Calculated properties

When K3AsI (P-6m2) (non-spin-polarized) is calculated with r²SCAN+rVV10, the volume is 41.2 Å³/atom. When Zr2MoPd (Fm-3m) is calculated with r²SCAN, the volume is 18.4 Å³/atom. We ran r²SCAN on RaBaSn2O6 (Fm-3m) and found that its volume is 14.4 Å³/atom. We ran r²SCAN on ordered In0.5Ga0.5S (P-1) and found that its volume is 23.8 Å³/atom. When LiZnSiPN4 (Pc) is calculated with r²SCAN+rVV10, the volume is 9.7 Å³/atom. When L12 PdPt3 is calculated with r²SCAN, the volume is 15.2 Å³/atom. When Cu2FeGaTe4 (P-4m2) is calculated with r²SCAN+rVV10, the volume is 25.2 Å³/atom. When TaMoS4 (Pm) is calculated with r²SCAN, the volume is 19.5 Å³/atom. When Ca5ZnTi6O18 (P3) is calculated with r²SCAN, the volume is 11.2 Å³/atom. We ran r²SCAN+rVV10 on Mg2ZnSb2 (P3m1) and found that its volume is 24.4 Å³/atom. When LaTh (Fd-3m) is calculated with r²SCAN+rVV10, the volume is 32.9 Å³/atom. We ran r²SCAN+rVV10 on SiO2 (I4/m) and found that its volume is 14.7 Å³/atom. When SiO2 (P3221) is measured, the volume is 13.03 Å³/atom (diffraction). When ZnTiWO6 (R3) is calculated with r²SCAN, the volume is 11.5 Å³/atom. When NaNbN2 (P2/c) is calculated with r²SCAN, the volume is 12.1 Å³/atom. When Au2BiP2 (Cmcm) is calculated with r²SCAN, the volume is 21.1 Å³/atom. When TiNb2CN2 (P-3m1) is calculated with r²SCAN, the volume is 10.5 Å³/atom.